NaAgBr2 (P4/mmm) was studied in r2SCAN+rVV10, where its electron effective mass for density of states calculations equals 0.25 mₑ, its effective electron mass m_n* in the direction of lowest mass equals 0.25 mₑ, its maximum directional electron effective mass equals 0.27 mₑ, its interband spacing to the next-higher band at the electron band edge equals 3.07 eV, its hole density-of-states effective mass equals 2.31 mₑ and its smallest principal effective mass of holes equals 0.39 mₑ.

ThTc2Ge2 (#139) was studied in DFT (r2SCAN), where its crystal density equals 10.17 g cm⁻³, its decomposition energy (negative if stable) equals 76 meV per atom, its cohesive energy (E_coh) equals 5.72 eV atom⁻¹ and its total density of states (TDOS) at E_F equals 0.82 per eV per atom.

Within DFT (PBEsol), RhCd2 (#123) is found to have a ρ_ph(300 K) along the most conductive axis of 4.60 micro-ohm cm, a ratio of the resistivity along the least conductive direction to that along the most conductive of 1.98, a ρ_ph(77 K) from Ziman's resistivity formula of 1.09 micro-ohm cm, a temperature coefficient of the phonon-limited resistivity at 300 K of 0.35 % per K, a τ_Drude(300 K) of 30.8 fs and an unscreened plasma energy ħω_p calculated with the PBEsol functional of 5.37 eV.

Within crystal optics for second-harmonic generation (r2SCAN's bands, shifted to HSE06's gap), BeAuAlO3 (#160) (wavelength: 1064) is found to have a minimum phase-matchable second-harmonic wavelength λ_SH of 635 nm.

LiB6C (Amm2) was studied in GW (G₀W₀@r2SCAN), where its calculated band gap equals 2.4 eV.

Within DFT-LDA, Ti2NbAu (#131) is found to have a net magnetization of 0.0 μB per atom.

Within derived from perturbation theory for the dielectric response (r2SCAN), InSiTe3 (R-3) is found to have a refractive index for light polarised along the slowest principal axis of 3.50 and a mean Born effective charge Z* of indium of 3.68 e.

Within r2SCAN, from the optical spectrum, KNiSe2 (#166) is found to have a free-carrier plasma energy of 1.81 eV.

Within DFT (r2SCAN), La2Ir2GeAs (#44) is found to have a calculated band gap of 0.0 eV.

Hf2Si (#140) was studied in DFT (PBEsol), where its ρ(300 K) equals 22 micro-ohm cm.

Within derived from a calculation of effective masses (r2SCAN on HSE06+D3's structure, without spin-orbit coupling), HfSnTe4 (#36) is found to have a r²SCAN mean in-plane hole mass of 0.36 mₑ.

Nb2Pt3InSn2 (#44) was studied in DFT (r2SCAN), where its ΔE_f equals -0.5 eV atom⁻¹.

Within DFT (r2SCAN), Tl4OBr2 (P21/m) is found to have a mean atomic volume of 30 Å³ per atom.

MgGa2S4 (#82) was studied in DFT (r2SCAN), where its mean atomic volume equals 22 Å³ per atom. When MgGa2S4 (C2/c) is measured, the volume is 20.81 Å³/atom (diffraction).

Rh2Al9 (#14) was studied in r2SCAN, for the best-conducting or the mean polarisation (remark: above a zero of ε1 at 1.00 eV that is too damped to count), where its energy ħω_pl of the lowest plasma resonance (highest-conductivity or mean polarisation) equals 17.80 eV.

Within r2SCAN, averaged at 300 K, SrP (#189) is found to have an average effective mass of holes of 0.682 mₑ.

Within vdW-DF3-opt2, NbS2Cl2 (#12) is found to have a ΔE_f of -1.2 eV atom⁻¹.

stillwellite-type SrBPO5 (gap: G0W0) was studied in the Bethe-Salpeter equation (on r2SCAN's bands), where its lowest singlet exciton binding energy from the Bethe–Salpeter equation equals 0.728 eV and its splitting between the lowest singlet and the first non-dark singlet equals 0.000 meV.

Within DFT (r2SCAN), Nb2Ni11Ga7 (#164) is found to have a ΔE_f of -0.3 eV atom⁻¹.

Within DFT (r2SCAN), LuReSi (#62) is found to have a crystal density of 12.67 g cm⁻³, a decomposition energy (negative if stable) of 22 meV per atom, a cohesive energy (E_coh) of 6.13 eV atom⁻¹ and a total density of states (TDOS) at E_F of 0.32 per eV per atom.

Ca(N3)2 (#70) was studied in hybrid DFT (HSE06), where its calculated band gap equals 4.8 eV.

Cs8Au3 (#221) was studied in DFT (r2SCAN), where its crystal density equals 4.02 g cm⁻³, its decomposition energy (negative if stable) equals 22 meV per atom, its cohesive energy (E_coh) equals 1.61 eV atom⁻¹ and its total density of states (TDOS) at E_F equals 0.53 per eV per atom.

Within r2SCAN+rVV10, Ta3O7F (Pmma) (remark: without LO-TO splitting) is found to have a highest optical phonon frequency at Γ of 956 1/cm.

Within DFT (r2SCAN), Na2Pd3O4 (#71) is found to have an electron effective mass for density of states calculations of 4.86 mₑ, an effective electron mass m_n* in the direction of lowest mass of 0.92 mₑ, a maximum directional electron effective mass of 44 mₑ, an interband spacing to the next-higher band at the electron band edge of 0.96 eV, a hole density-of-states effective mass of 2.72 mₑ and a smallest principal effective mass of holes of 0.31 mₑ.